First-principles data

Calculations on ZrNbCN (R3m) (+1% biaxial strain in the (0001) plane) with GGA-PBEsol yield a strain normal to the (0001) plane of -0.744 %.
Calculations on tetragonal La2Bi (I4/mmm) with GGA-PBE yield a density of states within about 0.2 eV of the Fermi level of 1.341 states/eV per atom.
Calculations on CdI2-type PtSe2 (biaxial ε∥ = -0.75%, (0001) plane) with PBE+D3(BJ) yield a lowest optical phonon at the zone centre (negative if imaginary) of 162.4 cm⁻¹.
When Ni3Mn (Pm-3m) is measured, the ordered moment is 3.5 μB (for Mn, neutron diffraction). Calculations on Cu3Au-type Ni3Mn with GGA-PBE yield a density of states within about 0.2 eV of the Fermi level of 1.023 states/eV per atom, a spin polarisation near the Fermi level of 5.68 % and a largest spin moment on one atom of 3.118 μB.
With GGA-PBEsol, we obtain for monoclinic InAl3O6 (Cm) (biaxial ε∥ = +1.6%, (001) plane) a hole mass (harmonic mean over directions) of 1.426 m_e, an energy relative to the unstrained cell of 2.184 meV/atom and a mean in-plane stress, positive in tension of 2.320 GPa.
Calculations on 3R-MoS2 (R3m) (biaxial ε∥ = +1%, (0001) plane) with PBE+D3(BJ) yield a calculated band gap of 0.75 eV.
With GGA-PBEsol, we obtain for rhombohedral BaTa3O6 (R3m) an energy of formation of -2.27 eV/atom.
Calculations on rhombohedral Ge3Si (R3m) (biaxial ε∥ = -0.75%, (0001) plane) with PET-OMat-S (machine-learned potential) yield an energy relative to the unstrained cell of 1.273 meV/atom and a mean in-plane stress, positive in tension of -1.218 GPa.
With PET-OMat-S (machine-learned potential), we obtain for rhombohedral TiCrC2 (R-3m) (biaxial ε∥ = +1%, (0001) plane) an energy relative to the unstrained cell of 2.588 meV/atom and a mean in-plane stress, positive in tension of 4.456 GPa.
Experiment gives GaP (P63mc) a band gap of 2.19 eV (nanostructure, film, 10 K, photoluminescence excitation). Calculations on hexagonal GaP (uniaxial ε_[1-100] = +1.5%, ε⊥ = 0) with HSE06@PBE yield a calculated smallest direct gap of 1.982 eV.
With MACE-MPA-0 (machine-learned potential), we obtain for monoclinic Ru5GeSi2 (P2/m) a lowest optical phonon at the zone centre (negative if imaginary) of 77.52 cm⁻¹.
Calculations on monoclinic WMoS4 (Pm) (biaxial ε∥ = +1.5%, (001) plane) with PBE+D3(BJ) yield a lowest optical phonon at the zone centre (negative if imaginary) of 144.2 cm⁻¹, a mean electronic relative permittivity of 12.70 and a long-wavelength refractive index (mean over directions) of 3.564.